DFT results

[LAK] La2S3 (lanthanum sesquisulfide) (Pnma): P-wave velocity = 4.91 km/s, shear-wave speed = 2.59 km/s, characteristic Debye temperature Θ = 289 K [measured: Debye temperature = 317 K (α)]
[r2SCAN+D3] Rh2VSn (I4/mmm): cell volume per atom = 15.0 Å³ per atom [measured: volume = 15.04 Å³/atom (diffraction)]
[r2SCAN+rVV10] CsTmZnTe3 (Cmcm): cell volume per atom = 34.9 Å³ per atom [measured: volume = 34.86 Å³/atom (153 K, diffraction)]
[r2SCAN meta-GGA] hercynite (iron(II) aluminate): cell volume per atom = 9.6 Å³ per atom [measured: volume = 9.69 Å³/atom (diffraction)]
[HSE06+D3] paraelectric antimony sulfide iodide (Pnma): B0 = 26 GPa
[vdW-DF-cx] hematite (iron(III) oxide): spin magnetic moment of Fe = 3.23 Bohr magnetons [measured: ordered moment = 4.9 μB (α, for Fe)]
[rVV10] B2 thallium(I) bromide: B0 = 27 GPa [measured: bulk modulus = 22.4 GPa (CsCl type, 300 K, adiabatic)]
[HSE06, corrected for spin-orbit coupling] CdTe (cadmium telluride): calculated Eg (direct) = 1.19 eV [measured: band gap = 1.43 eV (zincblende, 298 K)]